First-principles data

crystal; symmetry; method; result; measured
BaZn2(PO4)2; R-3; r2SCAN; average volume per atom 12 A^3/atom; BaZn2(PO4)2 (P21/c): volume 14.78 Å³/atom (diffraction)
ThAg3I2Cl6; C2/m; r2SCAN+rVV10; "Th–Cl nearest-neighbor distance 2.69 Å; Ag–I nearest-neighbor distance 2.78 Å; Ag–Cl nearest-neighbor distance 2.80 Å"; -